ordered In$_{0.25}$Ga$_{0.75}$Se$_{0.75}$S$_{0.25}$ (P3m1), under biaxial strain of -1% in the (0001) plane | rev-vdW-DF2 | conduction-band effective mass: 0.12 m_0
moschelite (HgI) | LAK | conduction-band effective mass: 0.21 m_0
Al2 In1 O6 Sc1 (I$\bar{4}$2m), lattice fixed to that of YScAl$_{2}$O$_{6}$ | PBE | conduction-band effective mass: 0.53 m_0
Cs2RbInF6 (Fm-3m), -4.5% uniaxial strain along [111] | PBEsol | conduction-band effective mass: 0.50 m_0
ordered In$_{0.25}$Ga$_{0.25}$Al$_{0.5}$N (P$\bar{4}$2m), under +4.5% shear between [110] and [001] | r2SCAN+D3(BJ) | conduction-band effective mass: 0.23 m_0
ordered HgBr$_{0.5}$I$_{0.5}$ (I4mm), under biaxial strain of +1% in the (110) plane | PBEsol | conduction-band effective mass: 0.25 m_0
O6 Sc2 Si1 Zn1 (I4/m) | LDA | conduction-band effective mass: 1.33 m_0
kappa-Al$_{2}$O$_{3}$ | PBE | conduction-band effective mass: 0.37 m_0
Br4 Ti1 (C2/c), under biaxial strain of -2.4% in the (001) plane | PBE | conduction-band effective mass: 3.75 m_0
ordered Sn$_{0.5}$Ge$_{0.5}$Se$_{0.25}$Te$_{0.75}$ (Cm) | LDA | conduction-band effective mass: 0.21 m_0
Cd3 O8 Sn3 Zn2 (C2) | LDA | conduction-band effective mass: 0.98 m_0
InGa2AlO6 (R3), -4.5% biaxial strain in the (0001) plane, other dimensions held | LDA | conduction-band effective mass: 0.29 m_0
In1 Nb1 O4 (Cmmm) | PBEsol | conduction-band effective mass: 0.64 m_0
ordered GeS$_{0.5}$Te$_{0.5}$ (Cm), -2.4% uniaxial strain parallel to [100] | PBEsol (remark: doubtful: the gap is so narrow that the bands may be inverted) | conduction-band effective mass: 0.13 m_0
Al1 O3 Y1 (R32) | r2SCAN+rVV10 | conduction-band effective mass: 0.53 m_0
ordered Ga$_{0.4}$Al$_{0.6}$As (I$\bar{4}$m2), 6 GPa | r2SCAN (remark: doubtful) | conduction-band effective mass: 0.33 m_0
Hf1 O2 Pb1 S1 (P4/mmm), 15 GPa | rev-vdW-DF2 | conduction-band effective mass: 0.16 m_0
Hf2 O9 Pb3 Zr1 (Cmm2) | PBE | conduction-band effective mass: 0.34 m_0
corundum-type Ga$_{2}$O$_{3}$, under biaxial strain of +0.8% in the (0001) plane | PBEsol | conduction-band effective mass: 0.22 m_0; vs measured: Ga2O3 (alpha (corundum, rhombohedral), R-3c): electron mass = 0.316 m_e (film, along c, infrared ellipsometry)
MgZn3O4 (P3m1), +2% biaxial strain in the (0001) plane, other dimensions held | PBEsol | conduction-band effective mass: 0.18 m_0
MgWO4 (I41/amd) | TPSS | conduction-band effective mass: 1.65 m_0
La2GaAlO6 (P4/mcc) | PBEsol | conduction-band effective mass: 0.60 m_0
Hf1 O9 Pb3 Ti2 (P4mm) | LAK | conduction-band effective mass: 0.88 m_0
ordered PbHf$_{0.5}$Zr$_{0.5}$O$_{3}$ (R3m), under biaxial strain of +1.2% in the (11$\bar{2}$0) plane | vdW-DF-cx | conduction-band effective mass: 0.37 m_0